SnCdAg2Te3Se (#8)
functional: PET-MAD-S 1.6 (machine-learned potential)
modulus of rigidity (Hill average): 11.63 GPa
modulus of elasticity (Hill average): 31.92 GPa
Poisson's ratio (Voigt–Reuss–Hill average): 0.373
polycrystalline P-wave velocity: 3.138 km s⁻¹
S-wave velocity of the polycrystalline material: 1.413 km s⁻¹
θ_D from elastic constants: 148.9 K

Ag2HgGeTeS3 (Cm)
functional: MACE-MPA-0 (machine-learned potential)
modulus of rigidity (Hill average): 11.68 GPa
modulus of elasticity (Hill average): 31.74 GPa
frequency of the highest optical mode at Γ in the computed cell: 311.2 1/cm
mixing energy relative to Ag2HgGeS4 and Ag2HgGeTe4 in the I-42m structure: 10.10 meV/atom
Poisson's ratio (Voigt–Reuss–Hill average): 0.359
polycrystalline P-wave velocity: 3.059 km s⁻¹

AuLaMgGe2 (#119)
functional: PET-MAD-S 1.6 (machine-learned potential)
modulus of rigidity (Hill average): 38.44 GPa
modulus of elasticity (Hill average): 98.68 GPa
elastic stiffness coefficient c11: 135.5 GPa
elastic stiffness coefficient c12: 44.56 GPa
elastic stiffness coefficient c13: 51.34 GPa
elastic stiffness coefficient c33: 118.8 GPa

In4AlP5 (Imm2)
functional: PET-MAD-S 1.6 (machine-learned potential)
modulus of rigidity (Hill average): 33.18 GPa
modulus of elasticity (Hill average): 85.40 GPa
Poisson's ratio (Voigt–Reuss–Hill average): 0.287
estimated Vickers hardness (empirical correlation): 5.010 GPa
polycrystalline P-wave velocity: 5.064 km s⁻¹
S-wave velocity of the polycrystalline material: 2.767 km s⁻¹

ZrNaAsO5 (#15)
functional: SevenNet-0 (machine-learned potential)
modulus of rigidity (Hill average): 29.40 GPa
modulus of elasticity (Hill average): 75.00 GPa
Poisson's ratio (Voigt–Reuss–Hill average): 0.275
polycrystalline P-wave velocity: 4.951 km s⁻¹
S-wave velocity of the polycrystalline material: 2.756 km s⁻¹
θ_D from elastic constants: 375.3 K

SrCs2F4 (#139)
functional: PET-MAD-S 1.6 (machine-learned potential)
modulus of rigidity (Hill average): 14.76 GPa
modulus of elasticity (Hill average): 38.66 GPa
elastic stiffness coefficient c11: 72.56 GPa
elastic stiffness coefficient c12: 11.60 GPa
elastic stiffness coefficient c13: 18.10 GPa
elastic stiffness coefficient c33: 63.78 GPa

SnBaSb2O8 (#164)
functional: PBEsol+D3(BJ)
modulus of rigidity (Hill average): 18.70 GPa
modulus of elasticity (Hill average): 51.15 GPa
elastic stiffness coefficient c11: 119.4 GPa
elastic stiffness coefficient c12: 75.03 GPa
elastic stiffness coefficient c13: 29.29 GPa

ordered ZrSi0.5Ge0.5 (#31)
functional: PET-MAD-S 1.6 (machine-learned potential)
modulus of rigidity (Hill average): 77.51 GPa
modulus of elasticity (Hill average): 192.0 GPa
frequency of the highest optical mode at Γ in the computed cell: 328.3 1/cm
mixing energy relative to ZrSi and ZrGe in the Pnma structure: 12.04 meV/atom
Poisson's ratio (Voigt–Reuss–Hill average): 0.239
polycrystalline P-wave velocity: 5.921 km s⁻¹

BaLiSH (#129)
functional: MACE-MPA-0 (machine-learned potential)
modulus of rigidity (Hill average): 10.95 GPa
modulus of elasticity (Hill average): 29.41 GPa
elastic stiffness coefficient c11: 62.27 GPa
elastic stiffness coefficient c12: 56.75 GPa
elastic stiffness coefficient c13: 1.45 GPa
elastic stiffness coefficient c33: 54.58 GPa

BiAgCuKCl6 (#146)
functional: PET-OMAD-S (machine-learned potential)
modulus of rigidity (Hill average): 2.96 GPa
modulus of elasticity (Hill average): 8.09 GPa
frequency of the highest optical mode at Γ in the computed cell: 265.3 1/cm
Poisson's ratio (Voigt–Reuss–Hill average): 0.368
polycrystalline P-wave velocity: 1.953 km s⁻¹
S-wave velocity of the polycrystalline material: 0.894 km s⁻¹

GaMo6Ti (#38)
functional: PET-OMat-S (machine-learned potential)
modulus of rigidity (Hill average): 76.75 GPa
modulus of elasticity (Hill average): 204.2 GPa
Poisson's ratio (Voigt–Reuss–Hill average): 0.330
polycrystalline P-wave velocity: 5.750 km s⁻¹
S-wave velocity of the polycrystalline material: 2.896 km s⁻¹
θ_D from elastic constants: 385.9 K

AlMo2 (#63)
functional: PET-OMat-S (machine-learned potential)
modulus of rigidity (Hill average): 64.14 GPa
modulus of elasticity (Hill average): 172.5 GPa
Poisson's ratio (Voigt–Reuss–Hill average): 0.344
polycrystalline P-wave velocity: 5.894 km s⁻¹
S-wave velocity of the polycrystalline material: 2.872 km s⁻¹
θ_D from elastic constants: 384.6 K

NaLi5Cl3Br3 (P1)
functional: PET-OMAD-S (machine-learned potential)
modulus of rigidity (Hill average): 5.40 GPa
modulus of elasticity (Hill average): 14.94 GPa
frequency of the highest optical mode at Γ in the computed cell: 366.5 1/cm
mixing energy relative to Li2ClBr and Na2ClBr in the P-4m2 structure: 4.192 meV/atom
Poisson's ratio (Voigt–Reuss–Hill average): 0.384
polycrystalline P-wave velocity: 3.474 km s⁻¹

SnIn3AlO8 (#8)
functional: PBEsol
modulus of rigidity (Hill average): 46.18 GPa
modulus of elasticity (Hill average): 122.9 GPa
frequency of the highest optical mode at Γ in the computed cell: 749.6 1/cm
mixing energy relative to In4SnO8 and Al4SnO8 in the C2/m structure: 9.717 meV/atom
Poisson's ratio (Voigt–Reuss–Hill average): 0.331
polycrystalline P-wave velocity: 5.603 km s⁻¹

Zr3Ti3Al2Si (P-62m)
functional: PET-OMAD-S (machine-learned potential)
modulus of rigidity (Hill average): 43.59 GPa
modulus of elasticity (Hill average): 114.7 GPa
elastic stiffness coefficient c11: 169.7 GPa
elastic stiffness coefficient c12: 59.98 GPa
elastic stiffness coefficient c13: 93.18 GPa
elastic stiffness coefficient c33: 108.6 GPa

Hg2BeSe2Te (#44)
functional: PET-OMat-S (machine-learned potential)
modulus of rigidity (Hill average): 19.92 GPa
modulus of elasticity (Hill average): 52.14 GPa
Poisson's ratio (Voigt–Reuss–Hill average): 0.309
polycrystalline P-wave velocity: 3.206 km s⁻¹
S-wave velocity of the polycrystalline material: 1.687 km s⁻¹
θ_D from elastic constants: 186.1 K

Ga2InY6P3 (#12)
functional: PET-OMat-S (machine-learned potential)
modulus of rigidity (Hill average): 38.35 GPa
modulus of elasticity (Hill average): 95.34 GPa
frequency of the highest optical mode at Γ in the computed cell: 310.2 1/cm
mixing energy relative to Y2InP and Y2GaP in the R-3m structure: 9.885 meV/atom
Poisson's ratio (Voigt–Reuss–Hill average): 0.243
polycrystalline P-wave velocity: 4.819 km s⁻¹

HgAg2SiS2Se2 (#5)
functional: PBEsol
modulus of rigidity (Hill average): 15.47 GPa
modulus of elasticity (Hill average): 42.24 GPa
Poisson's ratio (Voigt–Reuss–Hill average): 0.366
polycrystalline P-wave velocity: 3.498 km s⁻¹
S-wave velocity of the polycrystalline material: 1.610 km s⁻¹

MoTiGe2Si2 (#38)
functional: SevenNet-l3i5 (machine-learned potential)
modulus of rigidity (Hill average): 58.33 GPa
modulus of elasticity (Hill average): 153.5 GPa
Poisson's ratio (Voigt–Reuss–Hill average): 0.316
polycrystalline P-wave velocity: 5.806 km s⁻¹
S-wave velocity of the polycrystalline material: 3.011 km s⁻¹
θ_D from elastic constants: 408.2 K

NSe2O (#2)
functional: rVV10
modulus of rigidity (Hill average): 7.53 GPa
modulus of elasticity (Hill average): 19.73 GPa
Poisson's ratio (Voigt–Reuss–Hill average): 0.309

Sn2V5Ti (#115)
functional: PET-OMat-S (machine-learned potential)
modulus of rigidity (Hill average): 26.78 GPa
modulus of elasticity (Hill average): 75.22 GPa
elastic stiffness coefficient c11: 179.8 GPa
elastic stiffness coefficient c12: 88.37 GPa
elastic stiffness coefficient c13: 112.9 GPa
elastic stiffness coefficient c33: 200.1 GPa

Ti2Ag2C (R-3m)
functional: MACE-MPA-0 (machine-learned potential)
modulus of rigidity (Hill average): 42.30 GPa
modulus of elasticity (Hill average): 111.8 GPa
elastic stiffness coefficient c11: 190.0 GPa
elastic stiffness coefficient c12: 71.77 GPa
elastic stiffness coefficient c13: 70.30 GPa
elastic stiffness coefficient c33: 141.2 GPa

Ti4Mo (C2/m)
functional: EAM (force field)
modulus of rigidity (Hill average): 47.23 GPa
modulus of elasticity (Hill average): 125.7 GPa
Poisson's ratio (Voigt–Reuss–Hill average): 0.331
polycrystalline P-wave velocity: 5.824 km s⁻¹
S-wave velocity of the polycrystalline material: 2.930 km s⁻¹
θ_D from elastic constants: 377.8 K
measured: Ti0.8Mo0.2 (alloy, bcc (β), Im-3m): Debye temperature 305 K (calorimetric, low-temperature specific heat)

ZnSr2O3 (#71)
functional: MACE-MPA-0 (machine-learned potential)
modulus of rigidity (Hill average): 48.07 GPa
modulus of elasticity (Hill average): 123.4 GPa
Poisson's ratio (Voigt–Reuss–Hill average): 0.283
polycrystalline P-wave velocity: 5.516 km s⁻¹
S-wave velocity of the polycrystalline material: 3.033 km s⁻¹
θ_D from elastic constants: 405.5 K

PdNaRbC2 (#156)
functional: PBEsol
modulus of rigidity (Hill average): 12.35 GPa
modulus of elasticity (Hill average): 33.51 GPa
elastic stiffness coefficient c11: 33.54 GPa
elastic stiffness coefficient c12: 22.42 GPa
elastic stiffness coefficient c13: 14.26 GPa

YLaMg (#63)
functional: PET-MAD-S 1.6 (machine-learned potential)
modulus of rigidity (Hill average): 18.81 GPa
modulus of elasticity (Hill average): 47.45 GPa
Poisson's ratio (Voigt–Reuss–Hill average): 0.261
polycrystalline P-wave velocity: 3.613 km s⁻¹
S-wave velocity of the polycrystalline material: 2.055 km s⁻¹
θ_D from elastic constants: 215.8 K

Li2Be2PAs (P4mm)
functional: PET-OMAD-S (machine-learned potential)
modulus of rigidity (Hill average): 41.14 GPa
modulus of elasticity (Hill average): 100.8 GPa
elastic stiffness coefficient c11: 158.3 GPa
elastic stiffness coefficient c12: 20.32 GPa
elastic stiffness coefficient c13: 22.24 GPa
elastic stiffness coefficient c33: 109.2 GPa

PdTlRbF3Br (#6)
functional: PBEsol
modulus of rigidity (Hill average): 8.68 GPa
modulus of elasticity (Hill average): 22.71 GPa
frequency of the highest optical mode at Γ in the computed cell: 504.0 1/cm
mixing energy relative to Rb2PdF3Br and Tl2PdF3Br in the Amm2 structure: -0.913 meV/atom
Poisson's ratio (Voigt–Reuss–Hill average): 0.308
polycrystalline P-wave velocity: 2.345 km s⁻¹

AuSr2As (#166)
functional: MACE-MPA-0 (machine-learned potential)
modulus of rigidity (Hill average): 12.69 GPa
modulus of elasticity (Hill average): 33.54 GPa
ΔE (vs. Fm-3m phase): 54.83 meV/atom
Poisson's ratio (Voigt–Reuss–Hill average): 0.321
polycrystalline P-wave velocity: 2.917 km s⁻¹
S-wave velocity of the polycrystalline material: 1.497 km s⁻¹

BaCdOSe (P63mc)
functional: PET-OMAD-S+D3(BJ) (machine-learned potential)
modulus of rigidity (Hill average): 21.89 GPa
modulus of elasticity (Hill average): 57.90 GPa
elastic stiffness coefficient c11: 93.87 GPa
elastic stiffness coefficient c12: 54.50 GPa
elastic stiffness coefficient c13: 36.40 GPa
elastic stiffness coefficient c33: 64.57 GPa

In5AsSb4 (I-4m2)
functional: PBEsol
modulus of rigidity (Hill average): 21.30 GPa
modulus of elasticity (Hill average): 55.17 GPa
elastic stiffness coefficient c11: 77.48 GPa
elastic stiffness coefficient c12: 22.12 GPa
elastic stiffness coefficient c13: 35.31 GPa
elastic stiffness coefficient c33: 63.20 GPa

HgTe (F-43m), at 1 GPa
functional: PBEsol
modulus of rigidity (Hill average): 13.91 GPa
modulus of elasticity (Hill average): 37.98 GPa
elastic stiffness coefficient c11: 57.24 GPa
elastic stiffness coefficient c12: 41.92 GPa
elastic stiffness coefficient c44: 20.72 GPa
Poisson's ratio (Voigt–Reuss–Hill average): 0.365
measured: HgTe (F-43m) at ambient pressure: shear modulus 14.6 GPa (290 K, Hill average from single-crystal stiffnesses), Young's modulus 39.4 GPa (290 K, Hill average from single-crystal stiffnesses), C44 20.4 GPa (single crystal, 290 K), Poisson's ratio 0.344 (isotropic average of measured elastic constants); HgTe (cubic, F-43m) at ambient pressure: C11 53.6 GPa; HgTe (zincblende, F-43m) at ambient pressure: C12 38.1 GPa (290 K)